DFT results

formula	space group	system	theory	remark	result	experimental value
CaF2-type CoSi2	-	ε_biax = +1.6% in the (001) plane	LDA	-	density of states within about 0.2 eV of the Fermi energy 0.341 states/eV per atom; average Fermi velocity 7.446 10⁵ m/s; strain energy 4.750 meV/atom; average in-plane stress (tensile positive) 3.843 GPa	-
Y3In2GaN6	P4mm	-	PBE	doubtful	hole effective mass (harmonic mean over directions) 0.933 m₀	-
Ti3W3Ru7	R3m, no. 160	-	PBEsol	-	density of states within about 0.4 eV of the Fermi energy 1.188 states/eV per atom	-
InAl3C3	P-6m2, no. 187	-1% uniaxial deformation along [0001]	LDA	-	lattice parameter a 3.382 Å; c lattice constant 9.259 Å; mass per unit volume 4.197 g/cm3; mean distance to the closest neighbouring atom 2.001 Å; min. C–1NN distance 1.953 Å; largest C–ligand distance in the first coordination shell 2.092 Å	-
Sn3SiGe2	Imm2, no. 44	(001) biaxial strain, ε_∥ = +2%, ε_⊥ = 0	PBEsol	-	strain energy 7.667 meV/atom; average in-plane stress (tensile positive) 2.258 GPa	-
PdCoAl4	R-3m, no. 166	10 GPa	r2SCAN	-	lattice parameter a 3.969 Å; c lattice constant 19.56 Å; mass per unit volume 5.101 g/cm3; mean distance to the closest neighbouring atom 2.365 Å; average Al-site bond length (first coordination sphere) 2.567 Å	-
SrZn2Ga2	P4/nmm, no. 129	-	SevenNet-l3i5 (machine-learned potential)	without LO-TO splitting	maximum zone-center phonon frequency (no LO-TO splitting) 186 cm^-1	-
Al5P4As	I-4, no. 82	-	PBE	-	formation energy from the elements -0.6 eV/atom	-
WSe3	Imma, no. 74	-	r2SCAN	doubtful: it includes the strain energy of another functional's geometry	formation energy from the elements -0.1 eV/atom	-
GeBi2Te4	I-4m2, no. 119	-	LDA	-	mean atomic volume 32 Å^3/atom	GeBi2Te4 (R-3m): volume = 29.61 Å³/atom (diffraction)
GaAlN2	R3m, no. 160	R3m chemical order, 50% hetero-pairs	SevenNet-0+D3(BJ) (machine-learned potential)	-	energy per atom referenced to the Pm atomic arrangement 1.475 meV/atom	-
In3Sb	Pmm2, no. 25	(100) biaxial strain, ε_∥ = -3.6%, ε_⊥ = 0	LDA	-	average in-plane stress (tensile positive) -5.049 GPa	-